First-principles data

Si2O(BO3)2 (Cm)
functional: HSE06
volume: 17.0 Å³/atom

TaTcSi (Ima2)
functional: r2SCAN
density: 11.51 g/cm³
energy above competing phases: -70 meV/atom
cohesive energy: 6.96 eV/atom
states at Fermi level: 0.31 per eV per atom

Rb4KBa (P4/mmm)
functional: r2SCAN
volume: 85.8 Å³/atom

BaLa2GeSe2 (01-12) surface (P-3m1)
functional: r2SCAN
ionization potential: 3.21 eV

AlSe (P6_3/mmc)
functional: r²SCAN+rVV10
magnetic moment: 0.00 μB/atom

CaCrTi(PO4)3 (R3c)
functional: r²SCAN+U
free path beyond which half of the heat is carried at 300 K by the Boltzmann equation in r2SCAN+U: 4.9 nm
share of the heat-carrying phonons' scattering that is by four-phonon collisions at 300 K by the Boltzmann equation in r2SCAN+U: 26.6 %

Hg3MoO4 (P2/c)
functional: r²SCAN+rVV10
lowest optical vibration at Γ: 29 cm⁻¹
highest vibration at Γ, with the longitudinal shift: 925 cm⁻¹

alpha′-Ag3In
functional: G0W0 from r²SCAN
lifetime of electrons at 2 eV by G0W0: 12.9 fs
inelastic mean free path of electrons at 2 eV by G0W0: 16.8 nm
inelastic mean free path of electrons at 5 eV by G0W0: 4.7 nm
lifetime of holes at 2 eV by G0W0: 11.9 fs
inelastic mean free path of holes at 2 eV by G0W0: 10.8 nm

KVMoO6 (Cc)
functional: r2SCAN
calculated least direct gap: 2.79 eV

Rb3KBa4Ti4Nb4O24 (R3m)
functional: PBEsol
shear modulus: 39 GPa
Young's modulus: 106 GPa

BaHgSnP2 (Cc)
functional: r²SCANh
magnetic moment: 0.00 μB/atom

NbO2 (30-2) surface (P2_1/c)
functional: r²SCAN+rVV10
work function: 4.00 eV

SrMg2 Laves phase
functional: r2SCAN
formation energy: -0.11 eV/atom
lab value: formation enthalpy -21.4 kJ/mol

Cd2SnSiAs4 (I-4), temperature: 300, grain: 50
functional: r2SCAN
lattice thermal conductivity along c at 300 K by the Boltzmann equation in r2SCAN: 5.65 W/(m K)
share of the lattice thermal conductivity in r2SCAN at 300 K that is left in grains of 50 nm: 32 %

Tl2PdAs4Se6S2 (P-1)
functional: r²SCAN+rVV10, harmonic
lowest optical phonon at Γ (negative if imaginary) by r2SCAN: 27 cm⁻¹
highest phonon at Γ without the LO shift by r2SCAN: 347 cm⁻¹
lowest phonon among the waves that double the cell (negative if imaginary) by r2SCAN: 8 cm⁻¹
most imaginary phonon (negative, or 0 if there is none) by r2SCAN: 0 cm⁻¹
top of the phonon spectrum by r2SCAN: 356 cm⁻¹
mean phonon frequency by r2SCAN: 141 cm⁻¹

Mo3Fe2CuN (Fd-3m)
functional: r2SCAN
remark: the magnetic order is undecided
magnetic moment: 0.86 μB/atom

Mg17HgSi9 (P31m)
functional: r2SCAN
density: 2.51 g/cm³
energy above competing phases: 27 meV/atom
cohesive energy: 2.82 eV/atom

CsIrTaO6 (Imma), temperature: 300, mass of: Cs, mass: 60.0
functional: Boltzmann equation in r²SCAN, with Cs's mass set to 60
remark: without scattering by spins
mean lattice thermal conductivity at 300 K by the Boltzmann equation in r2SCAN, with one element's mass changed: 4.25 W/(m K)
lattice thermal conductivity in its best direction at 300 K by the Boltzmann equation in r2SCAN, with one element's mass changed: 4.54 W/(m K)
lattice thermal conductivity in its worst direction at 300 K by the Boltzmann equation in r2SCAN, with one element's mass changed: 3.80 W/(m K)
ratio of the best direction's lattice thermal conductivity to the worst's at 300 K by the Boltzmann equation in r2SCAN, with one element's mass changed: 1.20
mean lattice thermal conductivity with one isotope of each element at 300 K by the Boltzmann equation in r2SCAN, with one element's mass changed: 4.25 W/(m K)
lattice thermal conductivity along a at 300 K by the Boltzmann equation in r2SCAN, with one element's mass changed: 3.80 W/(m K)

ScTi3B6C (R3m)
functional: r2SCAN
formation energy: -1.03 eV/atom

GeSi8C9 (I-4m2)
functional: HSE06
volume: 10.4 Å³/atom

Ca2PbS3 (P-3m1)
functional: r²SCAN+rVV10
shear modulus: 39 GPa
Young's modulus: 98 GPa

AuGaO2 (R-3m)
functional: r²SCAN, Reuss's bound at 300 K
Reuss bulk modulus at 300 K by r2SCAN: 165.7 GPa

MoReSi2 (P2_1)
functional: r2SCAN
volume: 13.9 Å³/atom

La3BiS6 (R-3)
functional: HSE06
calculated band gap: 3.07 eV